Computed values

DFT (PBE) predicts that LuNi4Sn [F-43m] has a volume of 14 A^3/atom. Measurements on it find a volume of 14.18 Å³/atom (diffraction).
PBE+U predicts that EuMn₂C₂ [Fddd] has a total magnetic moment per atom of 1.0 Bohr magnetons per atom.
DFT (PBEsol) gives LuSbAs [C2] (+3% uniaxial deformation along [010]) a calculated band gap of 0.0 eV.
RPBE gives beryllium oxide [P4₂/mnm] a calculated smallest direct gap of 7.488 eV. As measured, BeO (P63mc) has a band gap of 10.6 eV.
DFT (PBE) gives CaF2-type platinum dialuminide a bulk modulus B of 130 GPa.
DFT (PBE) predicts that bismuth vanadate [P4̄m2] (fixed BiTaO₄ cell) has a density of electronic states g(E) within roughly 0.2 eV on either side of the Fermi level of 0.499 states/eV per atom, a spin polarization P close to the Fermi level of 45.52 % and a highest spin moment of any atom of 0.460 Bohr magnetons.
DFT (r2SCAN) predicts that LaLu2SbO6 [R32] has a harmonic mean of the directional hole effective masses of 2.014 mₑ.
HSEsol predicts that 2H-aluminum phosphide has a calculated smallest direct gap of 3.160 eV. In the lab, AlP (F-43m) shows a smallest direct gap of 3.6 eV (298 K, at zone centre).
rev-vdW-DF2 gives TaMoSe₂Te₂ [P3m1] ((0001)-plane biaxial strain: +2.4%) a volume of 25 A^3/atom.
MACE-MPA-0 (machine-learned potential) predicts that ScBN₂ [R3m] (remark: without LO-TO splitting) has an ω_max(Γ) of 911 cm^-1.
DFT (r2SCAN) predicts that ThSbTe [P4/nmm] ((100)-plane biaxial strain: +1%) has a c of 9.268 angstrom, a mass per unit volume of 8.715 g/cc, a nearest-neighbor distance averaged over all atoms of 3.245 angstrom, a shortest Te–neighbor distance in the first coordination shell of 3.304 angstrom, a maximum distance from Te to its first-shell neighbors of 3.406 angstrom and an ε⊥ (normal to the (100) plane) of -1.006 %.
PBEsol+D3(BJ) gives Ga2AlAs3 [Imm2] (-1% biaxial strain in the (001) plane) an electron effective mass m* of 0.07 mₑ.
DFT (r2SCAN) gives BaGa₂H₂ [P3̄m1] (+3% uniaxial deformation along [0001]) (remark: doubtful; without LO-TO splitting) an ω_max(Γ) of 1467 cm^-1.
DFT (PBEsol) predicts that barium dititanate [C2] ((100)-plane biaxial strain: -2.4%) has a calculated smallest direct gap of 2.554 eV.
DFT (PBE) gives Cd2SeTe [R-3m] a density of electronic states g(E) within roughly 0.2 eV on either side of the Fermi level of 0.294 states/eV per atom and an avg. Fermi velocity vF of 4.292 10⁵ m/s.
DFT (LDA) predicts that InN [F-43m] (remark: without LO-TO splitting) has an ω_max(Γ) of 466 cm^-1. Experimentally, InN (F-43m) has a highest zone-centre phonon of 457 cm⁻¹ (film, Raman scattering).
PBE+D3(BJ) gives ZrSeTe [P3m1] an enthalpy of formation of -1.1 eV/atom.
GW (G0W0@PBE) predicts that GaAl₂PAs₂ [P3m1] (P = 3 GPa) has a calculated smallest direct gap of 2.554 eV.
PBE+D3(BJ) gives W2SSe3 [P-3m1] (P-3m1 order with 20% unlike pairs) a mass per unit volume of 9.191 g/cc, a nearest-neighbor distance averaged over all atoms of 2.493 angstrom, a length of lattice vector a of 3.245 angstrom and a c of 25.23 angstrom.
DFT (PBEsol) gives cubic SrHfO3 [Pm-3m] a volume of 14 A^3/atom.
DFT (PBEsol) gives cubic perovskite lanthanum scandate [Pm3̄m] (remark: doubtful) a relative energy vs. the P2/m polymorph of -8.68 meV atom⁻¹.
DFT (PBE) predicts that ZrWMo2N4 [P-3m1] (+2.4% biaxial strain in the (0001) plane, other dimensions held) has a nearest-neighbor distance averaged over all atoms of 2.215 angstrom, a shortest Mo–neighbor distance in the first coordination shell of 2.193 angstrom and a maximum distance from Mo to its first-shell neighbors of 2.262 angstrom.
DFT (LDA) predicts that HfZrCl₈ [P2] (remark: doubtful) has a harmonic mean of the directional hole effective masses of 1.938 mₑ.
DFT (LDA) predicts that Sc₂InN₃ [I4/mmm] has a volume of 11 A^3/atom.
RPBE gives MnIr₂NiAl₄ [Cmmm] a total magnetic moment per atom of 0.1 Bohr magnetons per atom.
GW (G0W0@PBE) gives InHF₂ [P4/mmm] a calculated smallest direct gap of 4.484 eV.
DFT (PBE) predicts that YIn₂AlN₄ [I4/mmm] (P = 8 GPa) has a volume of 12 A^3/atom.
DFT (r2SCAN) predicts that NiAgCu2 [P21/m] has a density of electronic states g(E) within roughly 0.2 eV on either side of the Fermi level of 0.499 states/eV per atom.
DFT (PBEsol) predicts that alpha-quartz-type carbon dioxide (P = 7.5 GPa) (remark: without LO-TO splitting) has an ω_max(Γ) of 1209 cm^-1. In experiments on CO2 (alpha-CO2 (cubic), Pa-3), the highest zone-centre phonon is 2344 cm⁻¹ (film, 65 K, infrared transmission spectroscopy).
DFT (PBE) gives indium arsenide ((001)-plane biaxial strain: -1.6%) an E_strained − E_unstrained of 3.298 meV atom⁻¹ and an average of the two in-plane principal stresses (tension taken as positive) of -1.146 GPa.
DFT (PBEsol) predicts that Ti₄C₃ [R3m] (-1% uniaxial deformation along [0001]) has an average lateral strain of 0.163 %.
HSE06@PBE predicts that Be₃B₂O₆ [P4₂/mnm] (-1% uniaxial deformation along [100]) has a calculated smallest direct gap of 9.955 eV.